DFT results

compound	symmetry	system	theory	remark	result	measured
TiNbGe	P4/nmm	-	HSE06	-	density of states within about 0.2 eV of the Fermi level 0.461 states/eV per atom	-
Rh7Al	Fm-3m	neutral Rh vacancy (next to 2 Al and 10 Rh), 32-atom cell	PBEsol	-	density of states within about 0.4 eV of the Fermi level 1.030 states/eV per atom	-
W4Ni9	R-3m	-	MEAM (force field)	doubtful: it relaxed to a cell whose proportions differ from the given one's by over 8%	volume 12.4 Å³/atom	-
AgSr4 (001) surface	I4/m, no. 87	4.0 Å film	PBEsol	-	work function 2.73 eV	-
CuNiSr2	R3m, no. 160	-	MACE-MPA-0 (machine-learned potential)	-	shear modulus (Hill average) 12.97 GPa; Young's modulus (Hill average) 33.36 GPa; elastic constant C11 58.51 GPa; elastic constant C12 21.23 GPa; elastic constant C13 11.51 GPa; elastic constant C33 37.53 GPa	-
Zn4Y3Mg	R-3m, no. 166	neutral Y antisite on the Zn site (14-fold site), 32-atom cell, from the pure elements	PET-MAD-S 1.6 (machine-learned potential)	-	formation energy 1.80 eV	-
KRhSe2	P-3m1	(11-20) surface, 9.6 Å film	r2SCAN	-	electron affinity 3.39 eV	-
HgCd2MgTe4	Pm, no. 6	Cl atom occupying a Te lattice site (next to 1 Cd, 2 Hg and 1 Mg), 1 in 16	HSE06	doubtful: it includes the strain energy of another functional's geometry	substitution energy 0.16 eV	-
ordered SnS1.6Se0.4	P-3m1, no. 164	Cl atom occupying a S lattice site (site 3 of 4), 1 in 24	LDA	doubtful: it includes the strain energy of another functional's geometry	substitution energy -0.34 eV	-
MoNiAs	P-62m	-	LDA	doubtful: it includes the strain energy of another functional's geometry	formation energy -0.26 eV/atom	-
ordered W0.5Mo0.5Al (110) surface	P4mm, no. 99	11.4 Å film	mBEEF	doubtful: it includes the strain energy of another functional's geometry	surface energy 1.97 J/m2	-
Ni6CoPt	Pmm2, no. 25	-	r2SCAN	-	magnetic moment 0.83 μB/atom	-
Sn2GeS2Se4	C2/m, no. 12	-	PET-OMat-S+D3(BJ) (machine-learned potential)	-	lowest optical phonon at the zone centre (negative if imaginary) 46.12 cm⁻¹	-
Ni2BaAs2O8	R-3, no. 148	-	HSE06	-	calculated widest gap near the Fermi level 4.680 eV; calculated gap between filled and empty levels 4.680 eV; largest spin moment on one atom 1.753 μB	ordered moment 2 μB (for Ni, 4.2 K, neutron diffraction)
BiMg5	-	slab cut parallel to the (10-10) plane, about 8 Å thick ({11-20} on the underlying hexagonal axes), with In for the outermost Mg	HSEsol	-	calculated band gap 0.00 eV	-
Nb2AlW12	I4/m	-	HSE06	-	calculated band gap 0.00 eV	-